Calculated properties

At the HSE03 level, Co2PdSn4 [R-3m, no. 166] (+1.5% biaxial strain in the (0001) plane) shows a theoretical band-gap energy of 0.0 eV.
According to HSE, Ba3Zn2As4 [C2/m, no. 12] has a volume per atom of 28 Å3/atom. Measurements on it find a volume of 28.08 Å³/atom (296 K, diffraction).